## hexagonal close-packed ruthenium metal
revPBE+D3 results
aggregate shear modulus: 221 GPa
isotropic Young's modulus: 545 GPa
isotropic transverse contraction ratio: 0.236
elastic constant C11: 633 GPa
elastic constant C12: 199 GPa
elastic constant C13: 181 GPa
measured: shear modulus = 172.6 GPa, Young's modulus = 417 GPa (cph), Poisson's ratio = 0.25 (hcp), C11 = 562.6 GPa (hcp, single crystal, 298 K, adiabatic), C12 = 187.8 GPa (hcp, single crystal, 298 K), C13 = 168.2 GPa (hcp, single crystal, 298 K)

## rhombohedral elemental bismuth (space group R-3m, no. 166)
BLYP results
volume: 42.7 Å³ per atom
measured: volume = 35.39 Å³/atom (diffraction)

## Ba₂GdInTe₅ (space group Cmc2₁, no. 36)
r2SCAN0 results
heat of formation: -1.70 eV atom⁻¹

## α-Sn (space group Fd-3m)
MS2 results
remark: without LO-TO splitting
top zone-centre optical mode: 176 cm^-1
measured: Sn (diamond cubic (alpha-Sn), Fd-3m): highest zone-centre phonon = 198 cm⁻¹ (film, 300 K, Raman spectroscopy)

## EuIn₂As₂ (space group P6₃/mmc, no. 194)
revPBE+D3 results
heat of formation: -0.58 eV atom⁻¹

## spinel magnesium chromite
revPBE+D3 results
remark: in its own antiferromagnetic order
net spin moment: 0.00 μB per atom

## ScCu₂ (space group I4/mmm, no. 139)
RPBE results
heat of formation: -0.26 eV atom⁻¹

## spinel cadmium thiochromite
r2SCAN+D3 results
remark: D3 may have made this false
spin moment at the Cr site: 2.79 μB
measured: ordered moment = 3 μB (normal cubic spinel, single crystal, for Cr, 2 K, SQUID magnetometry)

## half-Heusler LuPtBi (space group F-43m)
BLYP results
longitudinal sound speed: 3.20 km/s
transverse speed of sound: 1.65 km/s
Debye temperature: 185 K
measured: Debye temperature = 190 K (cubic half-Heusler, calorimetric, specific heat)

## cubic Laves phase HoIr₂
r2SCAN+D4 results
volume: 17.5 Å³ per atom
measured: volume = 17.60 Å³/atom (diffraction)

## hedenbergite (CaFeSi₂O₆)
r2SCAN+D4 results
remark: in its own antiferromagnetic order
net spin moment: 0.00 μB per atom

## MgGa₂S₄ (magnesium gallium sulfide) (space group C2/c, no. 15)
HSEsol results
calculated min. direct gap: 3.23 eV